optB88-vdW run on NbLi3S4 (P-43m), +0.75% isotropic strain within the (001) plane finished: volume per atom = 27.3 Å³ per atom
DFT-PBE run on SnPbS2 (Cm), -3% isotropic strain within the (010) plane finished: volume per atom = 25.4 Å³ per atom
DFT-PBEsol run on Cd3BeO4 (P3m1) finished: volume per atom = 13.7 Å³ per atom
MACE-MPA-0 (machine-learned potential) run on Hf4Hg3SnO12 (Im-3) finished: volume per atom = 13.4 Å³ per atom
DFT-PBEsol run on AlGaNa2O4 (Pc) finished: volume per atom = 12.8 Å³ per atom
DFT-PBE run on Ti3Mo3Ga4 (Amm2) finished: volume per atom = 15.9 Å³ per atom
DFT-PBEsol run on AgScNb2O7 (I-4m2), at 2.5 GPa finished: volume per atom = 13.4 Å³ per atom
MACE-MPA-0 (machine-learned potential) run on Fe3GeS4O (P-6m2) finished: volume per atom = 17.8 Å³ per atom
DFT-PBE run on LuBiO3 (P3m1) finished: volume per atom = 14.3 Å³ per atom
DFT-PBEsol run on Ga4Na9 (Cmcm), at 1 GPa finished: volume per atom = 24.4 Å³ per atom
PET-OMat-S (machine-learned potential) run on InNi2Sb (Pmn21), +2% uniaxial deformation along [100] finished: volume per atom = 16.9 Å³ per atom
DFT-PBE run on CsNaGeF6 (F-43m) finished: volume per atom = 17.9 Å³ per atom
PET-OMat-S (machine-learned potential) run on Pb2Zn3Ag3 (Pmm2) finished: volume per atom = 20.9 Å³ per atom
DFT (LDA) run on GaAl2B3N6 (Amm2) finished: volume per atom = 11.0 Å³ per atom
AM05 run on MnP (P63/mmc) (remark: doubtful: it relaxed to a cell whose proportions differ from the given one's by over 8%) finished: volume per atom = 11.8 Å³ per atom; vs experimental value: MnP (Pnma): volume 12.34 Å³/atom (diffraction)
PET-OMat-S (machine-learned potential) run on MoWO6 (Pmma), +1% isotropic strain within the (100) plane finished: volume per atom = 14.6 Å³ per atom
MACE-MPA-0 (machine-learned potential) run on TiSiC2 (P3m1) finished: volume per atom = 11.9 Å³ per atom
EAM (force field) run on Mo2W2Ta (I4/mmm) finished: volume per atom = 16.2 Å³ per atom
DFT-PBEsol run on CrMo2 (P-3m1) finished: volume per atom = 14.4 Å³ per atom
DFT-PBEsol run on ThCr2Si2-type Ru2BaAs2 finished: volume per atom = 20.7 Å³ per atom
DFT-r2SCAN run on SnHfLaNaO6 (I-4), -1.6% uniaxial deformation along [110] finished: volume per atom = 12.9 Å³ per atom
MACE-MPA-0 (machine-learned potential) run on KCsO (F-43m), +1.6% isotropic strain within the (111) plane finished: volume per atom = 27.3 Å³ per atom
LAK run on TiSr2N2Br2 (I4/mmm) finished: volume per atom = 20.6 Å³ per atom
MS2 run on CdHgSe2 (P3m1), at 1 GPa finished: volume per atom = 28.5 Å³ per atom
DFT-PBEsol run on HfAl2CaO6 (R32) finished: volume per atom = 9.8 Å³ per atom
rigid-ion Morse (force field) run on TiSiO4 (titanium orthosilicate) (P2), at 5 GPa finished: volume per atom = 14.5 Å³ per atom
DFT-PBE run on SnGeSb4Se8 (Cm) finished: volume per atom = 29.2 Å³ per atom
DFT-PBE run on ilmenite sodium niobium oxide finished: volume per atom = 13.3 Å³ per atom; vs experimental value: volume 12.83 Å³/atom (diffraction)
DFT-PBE run on Ti4Zr3N7 (Immm), -1% isotropic strain within the (100) plane finished: volume per atom = 10.6 Å³ per atom
PET-OMat-S+D3(BJ) (machine-learned potential) run on In2PAs (F-43m), -2.4% isotropic strain within the (001) plane finished: volume per atom = 26.4 Å³ per atom
CHGNet 0.3.0 (machine-learned potential) run on D022 tantalum trialuminide, at 8 GPa finished: volume per atom = 15.0 Å³ per atom; vs experimental value: TaAl3 (I4/mmm) at ambient pressure: volume 15.75 Å³/atom (293 K, diffraction)
DFT-PBE run on PbGe9 (Imm2) finished: volume per atom = 25.6 Å³ per atom